Calculated properties

| compound | space group | case | method | V/N [A^3/atom] | experiment |
|---|---|---|---|---|---|
| Cu2As2O7 | C2/m | +1.6% uniaxial strain along [001] | r2SCAN | 12.4 | unstrained Cu2As2O7 (C2/c): volume 12.40 Å³/atom (293 K, diffraction) |
| CuAlTe2 | I-42d | +3% biaxial strain in the (001) plane | PET-OMAD-S (machine-learned potential) | 27.6 | - |